When tetragonal Sr$_{2}$ZrSnO$_{6}$ in P4/mmm is calculated with MACE-MPA-0 (machine-learned potential), the V/N is 14.3 Å3/atom.
When orthorhombic AgCuO in Cmme (uniaxially strained by +1.2% along [001]) is calculated with PBE, the V/N is 15.8 Å3/atom.
We ran r2SCAN+D3(BJ) on NaO in Immm (-3.6% biaxial strain in the (010) plane, other dimensions held) and found that its orientationally averaged effective hole mass (harmonic average) is 2.583 mₑ, its E(ε) − E(0) is 15.04 meV atom⁻¹ and its average in-plane stress (σ$_{xx}$ + σ$_{yy}$)/2 (tensile > 0) is -5.560 GPa.
When monoclinic Li$_{2}$MnOF$_{3}$ in C2/m is calculated with PBE+U, the V/N is 10.7 Å3/atom.
When HfTi2C3 in C2/m (-1% uniaxial strain along [100]) is calculated with PBE, the calculated band gap E$_{g}$ is 0.00 eV.
When rock-salt TiN in Fm-3m (+1.5% biaxial strain in the (110) plane) is calculated with LDA, the calculated band gap E$_{g}$ is 0.00 eV. When unstrained TiN (rock-salt (B1), Fm-3m) is measured, the band gap is 0 eV (a metal, no gap).
When orthorhombic TiHf$_{2}$Si$_{6}$ in C222 is calculated with PET-OMat-S (machine-learned potential), the G$_{VRH}$ is 81.17 GPa, the Young's modulus E in the Hill approximation is 202.2 GPa, the Poisson's ratio ν$_{H}$ in the Hill approximation is 0.245, the speed of sound (longitudinal, polycrystalline) is 5.960 km s⁻¹, the shear sound speed (polycrystalline) is 3.462 km s⁻¹ and the elastic-constant Debye temperature T$_{D}$ is 457.5 K.
When SiGe5N8 in Pm is calculated with PET-OMAD-S (machine-learned potential), the V/N is 12.0 Å3/atom.
We ran PBE on rhombohedral manganese(II) selenide in R-3m (+2% biaxial strain in (0001), no Poisson relaxation) and found that its maximum site-projected spin moment is 4.098 Bohr magnetons, its E(ε) − E(0) is 6.361 meV atom⁻¹ and its average in-plane stress (σ$_{xx}$ + σ$_{yy}$)/2 (tensile > 0) is 2.944 GPa.
When hexagonal ZrCrN$_{2}$ in P-6m2 is calculated with MACE-MPA-0 (machine-learned potential), the lowest optical-branch frequency at the BZ center (negative for an imaginary mode) is 169.5 cm⁻¹.
We ran PBE+D3 on tetragonal germanium diselenide in P4$_{2}$/nmc and found that its V/N is 26.3 Å3/atom.
We ran PBEsol on tetragonal CPb$_{3}$ in P-4m2 and found that its V/N is 26.9 Å3/atom.
When a two-dimensional (2D) nanosheet of ordered W$_{0.5}$Mo$_{0.5}$S$_{2}$ is calculated with LDA, the electron affinity χ is 4.20 eV.
When GeSi5N8 in I-4 is calculated with PBEsol, the V/N is 9.9 Å3/atom.
When InYSb2N4 in Pmm2, No. 25 is calculated with SCAN, the density of electronic states g(E) within roughly 0.2 eV on either side of the Fermi level is 0.141 states/eV per atom.
When MgZn6O7 in Cm is calculated with PBE, the calculated minimum direct band gap is 0.918 eV.
We ran PBE+D3(BJ) on TaMoSe4 in P-6m2 (+1% biaxial strain in the (0001) plane) and found that its perpendicular strain ε$_{⊥}$ along the (0001) normal is -0.761 %.
When MgZn in R-3m (at 5 GPa) is calculated with PBEsol, the V/N is 16.5 Å3/atom.
We ran PBEsol on hexagonal MnNi$_{2}$Sb in P6$_{3}$/mmc and found that its magnetization M is 1.03 μB/atom. As measured, MnNi2Sb (L21, Fm-3m) has a saturation moment per atom of 0.88 μB (spontaneous magnetisation at 4.2 or 5 K).
We ran MACE-MPA-0 (machine-learned potential) on cubic CuAlCr$_{4}$S$_{8}$ in F-43m (under biaxial strain of +1% in the (111) plane) and found that its V/N is 17.8 Å3/atom.
We ran PET-MAD-S 1.6+D3(BJ) (machine-learned potential) on trigonal Se in P3221 (+3% uniaxial strain along [11-20]) (remark: doubtful: it relaxed to a cell whose proportions differ from the given one's by over 8%) and found that its E(ε) − E(0) is 0.544 meV atom⁻¹ and its axial stress under uniaxial loading (tensile positive) is 0.181 GPa.
We ran PW91 on K5AgSe3 in P-62m and found that its calculated band gap E$_{g}$ is 1.09 eV.
We ran PET-OMat-S (machine-learned potential) on CsCl-type ruthenium aluminide (constrained to the RuSi lattice) and found that its G$_{VRH}$ is 120.8 GPa, its Young's modulus E in the Hill approximation is 314.4 GPa, its elastic stiffness constant C$_{11}$ is 373.1 GPa, its elastic stiffness constant C$_{12}$ is 208.2 GPa, its elastic stiffness constant C$_{44}$ is 156.1 GPa and its Poisson's ratio ν$_{H}$ in the Hill approximation is 0.301. In experiments on unstrained RuAl (Pm-3m), the shear modulus is 106 GPa (polycrystal, experimental column of Table 8) and the Poisson's ratio is 0.28 (polycrystal, experimental column of Table 8). In experiments on unstrained RuAl (B2, Pm-3m), the Young's modulus is 267 GPa.
When monoclinic KSbS$_{2}$ in C2/c is calculated with HSE06@PBE, the calculated band gap E$_{g}$ is 2.27 eV. Measurements on it find a band gap of 1.67 eV (polycrystal, 300 K, database entry flagged as not calculated).
When D022 niobium trialuminide in I4/mmm (external pressure of 6 GPa) is calculated with PBEsol, the density of electronic states g(E) within roughly 0.2 eV on either side of the Fermi level is 0.126 states/eV per atom.
We ran PET-OMAD-S (machine-learned potential) on monoclinic Ta$_{5}$WN$_{3}$ in Cm and found that its V/N is 12.9 Å3/atom.
When body-centered cubic niobium metal is calculated with LAK, the compression modulus is 162 GPa. As measured, Nb (Im-3m) has a bulk modulus of 170.3 GPa (bcc, polycrystal, 298 K).
We ran PBEsol on trigonal InBNSb in P3m1 (under biaxial strain of +1.5% in the (11-20) plane) and found that its lattice constant a is 3.631 angstrom, its cell length c is 6.204 angstrom, its mass density is 6.201 g cm⁻³, its ⟨d$_{NN}$⟩ is 1.900 angstrom, its min. Sb–1NN distance is 2.309 angstrom and its d$_{max}$ from Sb to its first coordination shell is 2.310 angstrom.
We ran HSE03 on orthorhombic VNbO$_{4}$ in Cmmm (magnetic moments reversed on every other (010) plane) and found that its magnetization M is 0.00 μB/atom.
When trigonal Pt$_{4}$SSe$_{3}$Te$_{4}$ in P3m1 (+2% [0001] uniaxial strain, lateral dimensions fixed) is calculated with PBE+D3(BJ), the density of electronic states g(E) within roughly 0.4 eV on either side of the Fermi level is 0.354 states/eV per atom.
We ran PBE on hexagonal ordered Pt$_{2}$Si$_{0.25}$Ge$_{0.75}$ in P-6m2 and found that its V/N is 15.9 Å3/atom.
When tetragonal Ga$_{2}$AlPAs$_{2}$ in I-4m2 (under biaxial strain of +2% in the (001) plane) is calculated with HSE06@PBE, the calculated band gap E$_{g}$ is 1.51 eV.